We ran PBEsol on Sc4In2GaAlN8 [Cm] and found that its calculated density is 5.845 g cm⁻³, its average nearest-neighbour interatomic distance is 2.177 Å, its lattice parameter a is 20.42 Å, its lattice parameter b is 3.154 Å, its c-axis lattice parameter is 5.475 Å and its interaxial angle β in the conventional cell is 94.91 deg.
When lonsdaleite germanium(11-20) surface (10.0 Å film, hydrogen-capped) is calculated with HSEsol, the ionization potential (IP) is 4.91 eV.
We ran rSCAN on a P-on-B substitution (P_B) (6-fold site) in orthorhombic iron tetraboride (12.5% P) and found that its DOS near E_F (about ±0.4 eV) is 0.255 states/eV per atom, its electron spin polarization in an energy window around E_F is -4.47 %, its net spin magnetic moment per cell is 1.834 μ_B and its largest on-site spin moment is 1.077 μ_B.
We ran r2SCAN on trigonal Al1 Ga1 In1 Sb3 [P3m1] and found that its lattice parameter a is 4.448 Å and its c-axis lattice parameter is 10.91 Å.
We ran PET-OMat-S (machine-learned potential) on orthorhombic As3 Ga1 In4 P2 [Imm2] and found that its ΔH_f is -0.25 eV per atom.
When wurtzite cadmium selenide(10-10) surface [P63mc] (11.4 Å film) is calculated with PBEsol, the E_vac − E_CBM is 4.65 eV. As measured, CdSe (hexagonal, P63mc) has an electron affinity of 4.95 eV.
We ran GLLB-SC on a nanosheet of monoclinic S1 Se1 Sn1 [P2/m] (3 layers) and found that its calculated VBM–CBM gap is 1.53 eV. Experimentally, S1 Se1 Sn1 (alloy, P-3m1) has a band gap of 1.59 eV (nanostructure, diffuse reflectance).
We ran LDA on layered LiTiO2 [R-3m] and found that its DOS near E_F (about ±0.4 eV) is 0.405 states/eV per atom.